Computed values

DFT-r2SCAN gives Pb substituting for In (site 6 of 6) in In6GaAs7 (space group Cm) (1 in 18) a lattice constant a of 7.442 Å, a b lattice parameter of 4.298 Å, a unit-cell parameter c of 24.64 Å, an average nearest-neighbor distance at the 4-coordinate dopant site of 2.756 Å and a change in cell volume per atom of 1.183 %. DFT-r2SCAN predicts that YbMgGe (space group Pnma, #62) has a lattice constant a of 7.300 Å, a b lattice parameter of 4.364 Å and a unit-cell parameter c of 8.397 Å. DFT-PBEsol predicts that a Zn atom occupying a Co lattice site (Zn(Co)) (site 4 of 4) in Co₂AgCu₂ (space group P3m1, #156) (doped with 25% zinc) has a lattice constant a of 2.611 Å, a unit-cell parameter c of 21.02 Å, an average nearest-neighbor distance at the 12-coordinate dopant site of 2.592 Å and a change in cell volume per atom of 2.142 %. DFT-r2SCAN gives a Mo atom occupying a Nb lattice site (Mo(Nb)) (next to 8 Nb) in Nb₃Ru (space group P4/mmm, #123) (1 out of 24) a lattice constant a of 4.552 Å, a unit-cell parameter c of 3.212 Å, an average nearest-neighbor distance at the 8-coordinate dopant site of 2.763 Å and a change in cell volume per atom of -0.387 %. DFT-r2SCAN predicts that a Bi atom occupying a Sr lattice site (Bi(Sr)) in RaSrBr₄ (space group R-3m, #166) (1 out of 4) has a lattice constant a of 5.480 Å, a unit-cell parameter c of 25.98 Å, an average nearest-neighbor distance at the 8-coordinate dopant site of 3.270 Å and a change in cell volume per atom of 0.201 %. In experiments on K3NO3 (I4cm), a = 7.269, c = 10.463 Å (diffraction). DFT-r2SCAN gives K3NO3 (space group I4cm) a lattice constant a of 7.160 Å and a unit-cell parameter c of 10.37 Å. DFT-HSE06 gives CsAlH₂ (space group Cmcm, #63) a lattice constant a of 6.072 Å, a b lattice parameter of 13.04 Å, a unit-cell parameter c of 4.861 Å, a ρ of 2.793 g cm⁻³, a nearest-neighbor distance averaged over all atoms of 2.010 Å and a min. internuclear distance of 1.676 Å. DFT-r2SCAN gives SrNiCuGa (space group R3m, #160) a lattice constant a of 4.194 Å and a unit-cell parameter c of 15.75 Å.